Calculated properties

Crystal; Symmetry; System; Functional; V/N [Å3/atom]; expt.
rhombohedral Cd2Zn3Se3Te2; No. 160; pressurized to 1 GPa; DFT-r2SCAN; 27; -
trigonal Ca3Mg2Cu2P4; No. 164; -; DFT (LDA); 19; -
tetragonal Hf2PdSb3; No. 115; -; r2SCAN-L; 22; -
IrCoSi4; R-3m; -; DFT-PBEsol; 14; -
cubic K2TeBr6; Fm-3m; -; DFT-r2SCAN; 35; volume 34.47 Å³/atom (diffraction)
rhombohedral Y2ScTiO6; No. 148; -; DFT-r2SCAN; 12; -
cubic NiRu; No. 221; -; DFT (LDA); 12; -
double perovskite MgLa2GeO6; -; -; DFT-HSE06; 12; -
tetragonal Ag2InO4; No. 88; -; MACE-MPA-0 (machine-learned potential); 12; -
monoclinic Mg3Hg3Se5Te; No. 12; -; DFT-PBEsol; 23; -
rhombohedral CoAg; No. 166; pressurized to 6 GPa; EAM (force field); 14; -
orthorhombic Ca5Ga2N4; No. 64; -; DFT-PBEsol; 17; -
monoclinic PdWS2Se2; No. 12; -; rVV10; 21; -
tetragonal V7Sn; No. 139; -; DFT-HSE06; 14; -
IrSnTe4; P2/m; -; r2SCAN+rVV10; 27; -
orthorhombic BaIrGa2; No. 65; -; DFT-PBEsol; 23; -